Calculated properties

We ran r²SCAN+D4 on alpha-CoI2 (P-3m1) and found that its spin contribution to the Co magnetic moment is 2.50 Bohr magnetons.

We ran r²SCAN+D4 on B2 ScCu (Pm$\bar{3}$m) and found that its cell volume per atom is 17 Å^3/atom. When it is measured, the volume is 17.26 Å³/atom (diffraction).

When Dy-211 (BaDy$_2$CuO$_5$) is calculated with LDA, the ε$_∞$ is 8.79.

We ran HSEsol on Rb$_2$In$_2$(Te$_4$O$_{10}$)(TeO$_3$)$_2$ (P$\bar{1}$) and found that its calculated band gap E$_g$ is 4.3 eV.

We ran SCAN on SnF$_4$ (I4/mmm) and found that its calculated band gap E$_g$ is 4.1 eV.

When rock salt CsH is calculated with SCAN, the ΔH$_f$ is -0.3 eV/atom. In experiments on it, the formation enthalpy is -50 kJ/mol (cubic).

When Hg$_3$AsS$_4$Br (P6$_3$mc) is calculated with GGA-PBEsol, the lattice parameter a is 7.441 Å and the unit-cell parameter c is 9.304 Å. Experimentally, it has a = 7.437, c = 9.347 Å (single crystal, 293 K, single-crystal X-ray diffraction).

We ran PET-OMat, Reuss's bound at 300 K, on a structure that the potential relaxed and DFT didn't on TaV$_2$ Laves phase (Fd$\bar{3}$m) and found that its bulk modulus is 181 GPa. In the lab, it shows a bulk modulus of 194 GPa (resonant ultrasound spectroscopy).

We ran HSE on 2H-MoSe$_2$ and found that its ΔH$_f$ is -0.8 eV/atom. In experiments on MoSe2 (P63/mmc), the formation enthalpy is -234.2 kJ/mol (powder, 298.15 K, fluorine-combustion calorimetry).

When LaCuOSe (P4/nmm) is calculated with PBE+D3, the ΔH$_f$ is -2.0 eV/atom.

We ran PET-MAD, Reuss's bound at 300 K, on a structure that the potential relaxed and DFT didn't on orthorhombic InVO$_4$ and found that its bulk modulus is 80 GPa. As measured, InVO4 (Cmcm) has a bulk modulus of 69 GPa (powder, synchrotron X-ray diffraction in a diamond-anvil cell).

When CsMnBr$_3$ (P6$_3$/mmc) is calculated with vdW-DF2, the cell volume per atom is 35 Å^3/atom. In the lab, it shows a volume of 32.76 Å³/atom (diffraction).

When Li$_2$CdGeS$_4$ (Pmn2$_1$) is calculated with GGA-PBE, the calculated min. direct gap is 2.25 eV. When it is measured, the band gap is 3.15 eV.

We ran r²SCAN+D3 on atokite (Pd$_3$Sn) and found that its cell volume per atom is 16 Å^3/atom. Measurements on it find a volume of 15.71 Å³/atom (diffraction).

When Nb$_4$AlC$_3$ MAX phase is calculated with PBE0, the ΔH$_f$ is -0.7 eV/atom.

When ZrGeTe4 (Cmc21) is calculated with HSEsol, the cell volume per atom is 29 Å^3/atom. When it is measured, the volume is 29.04 Å³/atom (150 K, diffraction).